Computed values

Task: estimate the LDA result for BaPb2 in P-3m1, no. 164.
Answer: atomic volume 35.2 Å^3/atom

Q: What does PET-OMAD-S (machine-learned potential) give for Rb2AgP in Cmcm?
A: The atomic volume is 30.1 Å^3/atom.

Q: What does MACE-MPA-0 (machine-learned potential) give for RuIn2 in P4/mmm, no. 123?
A: The atomic volume is 21.6 Å^3/atom.

Task: estimate the r2SCAN result for Mg2ZnAs2 in P3m1, no. 156.
Answer: atomic volume 20.0 Å^3/atom

Q: What does HSE06 give for ordered Mg0.5Cd0.5Te in P-3m1, no. 164 (1/1 superlattice)?
A: The atomic volume is 27.3 Å^3/atom.

Q: What does PBEsol give for NbNiPt in Pmmn, no. 59 (2/2 superlattice)?
A: The atomic volume is 14.2 Å^3/atom.

Q: What does PBEsol give for Nb2Co4AlGa in P4/mmm, no. 123 (1/1 superlattice)?
A: The atomic volume is 12.7 Å^3/atom.

Q: What does r2SCAN give for ordered Ta0.5Nb0.5B2 in P6/mmm, no. 191 (1/1 superlattice)?
A: The atomic volume is 9.2 Å^3/atom.

Q: What does HSE06 give for CsTlPdSe2 in Imm2, no. 44?
A: The atomic volume is 31.4 Å^3/atom.

Q: What does PBEsol give for MgZnC in R-3m, no. 166 (2/2 superlattice)?
A: The atomic volume is 12.2 Å^3/atom.

Q: What does SevenNet-0 (machine-learned potential) give for VIr2Si3 in R3m, no. 160?
A: The atomic volume is 15.8 Å^3/atom.

Task: estimate the r2SCAN result for perovskite-type RbNbO3 in Amm2, no. 38.
Answer: atomic volume 13.8 Å^3/atom
When it is measured, the volume is 13.63 Å³/atom (300 K, diffraction).

Q: What does HSE06 give for Zr2Si in I4/mcm, no. 140?
A: The atomic volume is 19.3 Å^3/atom.
When Zr2Si (I4/mcm) is measured, the volume is 19.39 Å³/atom (diffraction).

Task: estimate the PBEsol result for Li3AgH4Se2S2 in P2, no. 3 (2/2 superlattice).
Answer: atomic volume 16.7 Å^3/atom

Task: estimate the r2SCAN result for Sc4Mn2Fe2Si3Ge in Pm, no. 6 (2/2 superlattice).
Answer: atomic volume 16.3 Å^3/atom

Q: What does r2SCAN give for SrCaMgGa7 in Pmm2, no. 25 (1/1 superlattice)?
A: The atomic volume is 20.8 Å^3/atom.